Simulation summary

At the r2SCAN meta-GGA level, Ag3Mg3Pt2 in R-3m, no. 166 (superlattice with 2/2 periodicity) shows an E_f of -0.35 eV per atom.

At the r2SCAN+rVV10 level, CoMoRhTa in Pmmm, no. 47 shows a theoretical energy band gap of 0.00 eV.

At the MACE-MPA-0 (machine-learned potential) level, Ge2LaPd in Cmcm, no. 63 shows a cell volume per atom of 21.5 A^3/atom.

At the DFT (PBEsol) level, HfNiGe in P-6m2 shows a cell volume per atom of 15.1 A^3/atom.

At the DFT (PBEsol) level, FeCoGaGe in P4/nmm (1 + 1 superlattice) shows a mass per unit volume of 9.160 g/cm3, a nearest-neighbor distance averaged over all atoms of 2.464 Å, a lattice parameter a of 4.052 Å, a unit cell dimension c of 5.679 Å, a mean separation ⟨d⟩ between cobalt and its 8 closest neighbors of 2.483 Å and a mean separation ⟨d⟩ between iron and its 8 closest neighbors of 2.465 Å.

According to TASK, Cd4Ir in Ccce, no. 68 has an electronic DOS in a window of about ±0.4 eV centered on the Fermi energy of 0.378 states/eV per atom.

When SnSb (Fm-3m) is measured, the volume is 28.79 Å³/atom (diffraction). At the HSE06 hybrid DFT level, SnSb (tin antimonide) in Pmna, no. 53 (superlattice with 4/4 periodicity) shows a cell volume per atom of 28.0 A^3/atom.

According to DFT (PBEsol), CdNd in Pm-3m, no. 221 has a net magnetic moment μ of 1.92 Bohr magnetons per atom.

According to r2SCAN meta-GGA, Cs2NiPdSe4Tl2 in Pmm2, no. 25 (superlattice with 1/1 periodicity) (remark: doubtful) has a reciprocal of the direction-averaged inverse hole effective mass of 0.960 m₀.

At the WC level, Ta3Nb3Zn2 in R-3 (2 + 2 superlattice) shows an electronic DOS in a window of about ±0.4 eV centered on the Fermi energy of 1.205 states/eV per atom.

According to r2SCAN meta-GGA, Ba2CaMgPb2 in P2_1/c, no. 14 (superlattice with 2/2 periodicity) (remark: doubtful: the gap is so narrow that the bands may be inverted) has a reciprocal of the direction-averaged inverse hole effective mass of 0.242 m₀.

According to HSE06 hybrid DFT, GaInP2 in Cmmm, no. 65 (superlattice with 3/3 periodicity) has a mean separation ⟨d⟩ between gallium and its 4 closest neighbors of 2.393 Å.

According to HISS+SOC, WRe4Al in F-43m has a theoretical energy band gap of 0.00 eV.

According to r2SCAN meta-GGA, CaGe2NiSn in I4mm, no. 107 has a cell volume per atom of 20.0 A^3/atom.

At the OFR2 level, Al2CoPt3 in Cm, no. 8 (remark: doubtful: it includes the strain energy of another functional's geometry) shows an E_f of -0.59 eV per atom.

At the PET-OMAD-S (machine-learned potential) level, Zr2Cu2SiGeP2 in P21/m (2 + 2 superlattice) shows an E_f of -0.81 eV per atom.